Computed values

Calculations on ordered Ba0.5Sr0.5BrI (Imma, #74) with DFT (r2SCAN) yield a density of 4.754 g/cm³, a mean distance to the nearest neighbour of 3.279 Å, a lattice constant a of 7.202 Å, a lattice constant b of 7.234 Å, a lattice constant c of 17.12 Å and a mean distance from Ba to its 9 nearest neighbours of 3.519 Å. With hybrid DFT (HSE06), we obtain for ordered CaAs0.25P2.75 (P1, #1) a density of 2.655 g/cm³, a mean distance to the nearest neighbour of 2.380 Å, a lattice constant a of 5.902 Å, a lattice constant b of 7.808 Å, a lattice constant c of 8.380 Å and a mean distance from the Ca site to its 10 nearest neighbours of 3.239 Å. With DFT (r2SCAN), we obtain for SrGa2 (P6/mmm) a density of 4.894 g/cm³, a mean distance to the nearest neighbour of 2.812 Å, a lattice constant a of 4.317 Å, a lattice constant c of 4.773 Å and a mean distance from the Sr site to its 12 nearest neighbours of 3.451 Å. In experiments on it, a = 4.344, c = 4.732 Å (AlB2 type). With r2SCAN+rVV10, we obtain for WPtS2Se2 (C2/m, #12) a density of 8.198 g/cm³, a mean distance to the nearest neighbour of 2.465 Å and a mean distance from W to its 6 nearest neighbours of 2.457 Å. Calculations on LuRhPt (Imma, #74) with DFT (r2SCAN) yield a density of 14.94 g/cm³, a mean distance to the nearest neighbour of 2.794 Å, a lattice constant a of 5.274 Å, a lattice constant b of 5.314 Å, a lattice constant c of 7.506 Å and a mean distance from the Lu site to its 16 nearest neighbours of 3.141 Å. With hybrid DFT (HSE06), we obtain for Ca3PtO4 (I4/mmm, #139) a density of 5.747 g/cm³, a mean distance to the nearest neighbour of 2.173 Å, a lattice constant a of 5.886 Å, a lattice constant c of 6.327 Å and a mean distance from the Ca site to its first shell of neighbours of 2.525 Å. Calculations on LuAlO3 (LuAP) (P21/m, #11) with DFT (r2SCAN) yield a density of 6.405 g/cm³, a mean distance to the nearest neighbour of 1.878 Å, a lattice constant a of 5.325 Å, a lattice constant b of 3.418 Å, a lattice constant c of 7.521 Å and a β of the conventional cell of 108.8 °. Experiment gives LuAlO3 (perovskite, Pnma) a density of 8.34 g/cm³ (single crystal). Calculations on Sn3GeTe4 (Pm) with r2SCAN+rVV10 yield a density of 6.233 g/cm³, a mean distance to the nearest neighbour of 2.882 Å, a lattice constant a of 4.772 Å, a lattice constant b of 4.338 Å, a lattice constant c of 12.09 Å and a β of the conventional cell of 90.33 °. Calculations on ordered InSb0.25As0.75 (Pm-3m, #221) with DFT (PBEsol) yield a density of 7.010 g/cm³, a mean distance to the nearest neighbour of 2.879 Å, a lattice constant a of 5.758 Å, a mean distance from As to its 6 nearest neighbours of 2.879 Å and a mean distance from Sb to its 6 nearest neighbours of 2.879 Å. Calculations on HfNb2Pt (P42/mmc, #131) with DFT (r2SCAN) yield a density of 12.94 g/cm³, a mean distance to the nearest neighbour of 2.684 Å, a lattice constant a of 5.203 Å, a lattice constant c of 5.304 Å and a mean distance from the Hf site to its 14 nearest neighbours of 3.041 Å. With DFT (PBEsol), we obtain for DyRuAsO (P4/nmm, #129) a density of 9.236 g/cm³, a mean distance to the nearest neighbour of 2.328 Å, a lattice constant a of 3.990 Å, a lattice constant c of 8.005 Å and a mean distance from the Dy site to its 4 nearest neighbours of 2.248 Å. Measurements on it find a = 4.022 Å. With DFT (r2SCAN), we obtain for Mg2STe (R3m) a density of 3.103 g/cm³, a mean distance to the nearest neighbour of 2.562 Å, a lattice constant a of 4.282 Å, a lattice constant c of 42.11 Å and a mean distance from the Mg site to its 4 nearest neighbours of 2.633 Å.